Ti2CN (space group P3m1) by GGA-PBEsol -> electronic DOS in a window of about ±0.4 eV centered on the Fermi energy 0.366 states/eV per atom, energy per atom referenced to the P-3m1-ordered phase with 33% unlike pairs 7.731 meV per atom
dicalcium ruthenate (space group Cmce) by r²SCAN -> electronic DOS in a window of about ±0.4 eV centered on the Fermi energy 0.220 states/eV per atom, spin polarisation in the vicinity of the Fermi level -80.49 %, largest on-site spin moment 1.452 μB; vs experiment: Ca2RuO4 (Pbca): ordered moment 1.3 μB (for Ru, by neutron diffraction, on a powder)
intermetallic Co15AgSn4 (space group P4/mmm) by HISS -> electronic DOS in a window of about ±0.4 eV centered on the Fermi energy 0.247 states/eV per atom, spin polarisation in the vicinity of the Fermi level -8.93 %, largest on-site spin moment 2.048 μB
lanthanum indium oxide (La4In5O13) (space group Pbam) by HSE06 -> electronic DOS in a window of about ±0.4 eV centered on the Fermi energy 0.080 states/eV per atom
In5GaP2As4 (space group P4mm), at p = 4.5 GPa by HSE12s -> electronic DOS in a window of about ±0.4 eV centered on the Fermi energy 0.374 states/eV per atom
intermetallic Nb4Co3Ni3Cu2 (space group Pm), +1.6% (001) biaxial strain by r²SCAN -> electronic DOS in a window of about ±0.4 eV centered on the Fermi energy 1.222 states/eV per atom, strain energy Es 8.150 meV per atom, average of the two in-plane principal stresses (tension taken as positive) 6.220 GPa
RhGe4 (space group P3121) by LDA (remark: doubtful: the average over energy may be far from the value at the Fermi level itself, and can even change the other way) -> electronic DOS in a window of about ±0.4 eV centered on the Fermi energy 0.272 states/eV per atom
intermetallic TaTiIr10 (space group Pmmm) by LAK -> electronic DOS in a window of about ±0.4 eV centered on the Fermi energy 0.687 states/eV per atom